DFT results

Crystal  Space group  Case  measured  Functional  Remark  Result
NaCl-type CdS  -  -  CdS (P63mc): bulk modulus = 62 GPa  optB88-vdW  -  bulk modulus 75 GPa
GeSi5N8  I-4  under biaxial strain of +4.5% in the (100) plane  -  GGA-PBEsol  without LO-TO splitting  highest zone-center phonon frequency 886 cm-1